{"formula": "BaAuGaO4", "sg": "P2/c", "xc": "DFT (r2SCAN)", "computed direct gap Eg^dir [eV]": 1.91}
{"formula": "Ba3NF3", "sg": "P2_1/m, no. 11", "case": "(20-1) facet", "xc": "DFT (r2SCAN)", "surface energy per unit area [J/m2]": 0.27}
{"formula": "Li5BO4", "sg": "Pbca, no. 61", "xc": "DFT (r2SCAN)", "formation energy [eV/atom]": -2.25}
{"formula": "Ti2RuAl", "sg": "Fm-3m", "xc": "DFT-PBEsol", "ρ [g/cm^3]": 6.24, "formation energy ΔEcp relative to the most competing phases [meV atom⁻¹]": 151, "total density of states (TDOS) at EF [per eV per atom]": 0.99}
{"formula": "CuSe", "sg": "F-43m, no. 216", "case": "spin-restricted", "xc": "r²SCAN+rVV10", "formation energy [eV/atom]": -0.17, "experiment": "CuSe (P63/mmc): formation enthalpy -39.5 kJ/mol (298 K)"}
{"formula": "Ga2GeTe4", "sg": "Cm, no. 8", "xc": "r²SCAN+rVV10", "ρ [g/cm^3]": 5.58, "formation energy ΔEcp relative to the most competing phases [meV atom⁻¹]": 53, "E_coh [eV/atom]": 3.12}
{"formula": "BaTaAg", "sg": "Pmma", "xc": "DFT (r2SCAN)", "remark": "the magnetic order is undecided", "highest magnetic moment on any atom [Bohr magnetons]": 0.05, "μ0M [T]": 0.01, "abs(P(EF)) [%]": 0.00}
{"formula": "Y3ZrH8", "sg": "Pm-3m", "xc": "DFT (r2SCAN)", "shear modulus G [GPa]": 60, "Young's modulus E [GPa]": 149}
{"formula": "CuFe2Ge", "sg": "I4/mmm, no. 139", "xc": "DFT (r2SCAN)", "formation energy [eV/atom]": 0.01}
{"formula": "Pr2B4O8ICl", "sg": "P-1", "xc": "r²SCAN+rVV10", "bulk modulus B [GPa]": 79}
{"formula": "Bi2Sb2TeSe5", "sg": "P2_1/m, no. 11", "xc": "r²SCAN+rVV10", "computed difference between the minimum direct gap and the fundamental band gap of the freestanding monolayer [eV]": 0.01, "monolayer ionization potential [eV]": 5.72, "ΔE_vac across an isolated layer [eV]": 0.00, "computed band gap increase from bulk to freestanding monolayer [eV]": 0.59, "isolated-layer net areal moment density m/A [μB per nm²]": 0}
{"formula": "MnSeO3", "sg": "Pnma, no. 62", "xc": "r²SCAN+U+rVV10", "highest magnetic moment on any atom [Bohr magnetons]": 4.25, "μ0M [T]": 0.00, "energy of the lowest non-ferromagnetic order relative to the ferromagnetic state [meV per magnetic atom]": -15.9, "experiment": "ordered moment 4.64 μB (perovskite, for Mn, 2.6 K, neutron powder diffraction)"}
{"formula": "FeAs2F13", "sg": "Pnma, no. 62", "xc": "the RPA on the spins' coupling (on r²SCAN+U's orbitals)", "RPA energy difference ΔE = E(AFM) − E(FM) [meV per magnetic atom]": -28, "exchange coupling J through a single anion (RPA) [meV]": -14.0}
{"formula": "HfFe2CdAg4O8", "sg": "C2/m, no. 12", "xc": "DFT (r2SCAN)", "formation energy [eV/atom]": -1.40}
{"formula": "NiTeSe5", "sg": "P1", "xc": "r²SCAN+rVV10", "remark": "without spin-orbit coupling", "computed energy band gap [eV]": 0.14}
{"formula": "BiIn", "sg": "Pm-3n, no. 223", "xc": "a learned potential, on a structure that the potential relaxed and DFT didn't", "equilibrium volume V0 from ML force field relaxation only (no DFT relaxation) [Å³/atom]": 46.42, "ΔEf with both energy and relaxation from an ML potential instead of DFT [eV/atom]": 0.190, "machine-learned force field energy above the hull of competing phases (MLFF-optimised geometry, not optimised by DFT) [meV atom⁻¹]": 204, "experiment": "BiIn (P4/nmm): volume 29.88 Å³/atom (diffraction)"}
{"formula": "Cr3MoC2", "sg": "P-3m1, no. 164", "case": "double counting: fixed, bands: r2scan, kelvin: 600", "xc": "r²SCAN+DMFT at 600 K with a fixed double counting", "proportion of states on the magnetic ions at the poorer edge of the DMFT band gap, defined as 0 if the gap is absent or set by a broad band [%]": 0.00}
{"formula": "CuLa4O7", "sg": "C2/m, no. 12", "xc": "hybrid DFT (HSE06)", "computed direct gap Eg^dir [eV]": 3.36, "ρ [g/cm^3]": 6.69, "formation energy ΔEcp relative to the most competing phases [meV atom⁻¹]": 9}
{"formula": "TaMgN2", "sg": "Cmcm, no. 63", "xc": "DFT (r2SCAN)", "formation energy [eV/atom]": -1.36}
{"formula": "W3Bi17O33", "sg": "P1, no. 1", "xc": "r²SCAN+U", "remark": "the magnetic order is undecided", "highest magnetic moment on any atom [Bohr magnetons]": 0.35, "μ0M [T]": 0.01, "energy of the lowest non-ferromagnetic order relative to the ferromagnetic state [meV per magnetic atom]": 0.0}
{"formula": "BeZnSi2N4", "sg": "I-4, no. 82", "xc": "hybrid DFT (HSE06)", "Heyd–Scuseria–Ernzerhof (HSE06) bulk modulus B [GPa]": 226, "shear modulus calculated with the HSE06 hybrid functional [GPa]": 151, "elastic modulus E at the HSE06 level [GPa]": 370}
{"formula": "NiAgPS4", "sg": "Pnma, no. 62", "xc": "r²SCAN+rVV10", "highest magnetic moment on any atom [Bohr magnetons]": 1.40, "μ0M [T]": 0.00, "energy of the lowest non-ferromagnetic order relative to the ferromagnetic state [meV per magnetic atom]": -14}
{"formula": "Mo3VN4", "sg": "P6_3mc, no. 186", "xc": "DFT (r2SCAN)", "bulk modulus B [GPa]": 306}
{"formula": "YCo2Cu", "sg": "R-3m", "xc": "DFT-PBEsol", "ρ [g/cm^3]": 7.91, "formation energy ΔEcp relative to the most competing phases [meV atom⁻¹]": 10, "total density of states (TDOS) at EF [per eV per atom]": 0.76}
{"formula": "GeV3OS4", "sg": "P3, no. 143", "xc": "r²SCAN+rVV10", "ρ [g/cm^3]": 4.11, "formation energy ΔEcp relative to the most competing phases [meV atom⁻¹]": 137, "E_coh [eV/atom]": 5.00, "total density of states (TDOS) at EF [per eV per atom]": 0.30}
{"formula": "WAg2O4", "sg": "Pnnm, no. 58", "xc": "hybrid DFT (HSE06)", "computed direct gap Eg^dir [eV]": 3.33, "computed band gap including spin-orbit coupling [eV]": 3.32, "ρ [g/cm^3]": 7.68, "formation energy ΔEcp relative to the most competing phases [meV atom⁻¹]": -3, "experiment": "WAg2O4 (Fd-3m): band gap 3.21 eV (powder, diffuse reflectance); WAg2O4 (high-temperature, Pnn2): density 7.88 g/cm³"}
{"formula": "ZrZn2O4", "sg": "R-3m, no. 166", "xc": "DFT (r2SCAN)", "volume [Å³/atom]": 11.6}
{"formula": "HgTi", "sg": "P4/mmm, no. 123", "xc": "DFT (r2SCAN)", "shear modulus G [GPa]": 52, "Young's modulus E [GPa]": 136}
{"formula": "Ag5PO4", "sg": "Pmn2_1, no. 31", "xc": "r²SCAN+rVV10", "volume [Å³/atom]": 13.6}
{"formula": "B1 BeO", "xc": "r²SCAN0", "net spin moment [μ_B/atom]": 0.00}
{"formula": "Ir4ZrBi3O14", "sg": "R-3m, no. 166", "case": "(20-25) facet", "xc": "DFT-PBEsol", "surface energy per unit area [J/m2]": 1.27}
{"formula": "GaFe2O4", "sg": "P4_122, no. 91", "xc": "hybrid DFT (HSE06)", "formation energy [eV/atom]": -1.78}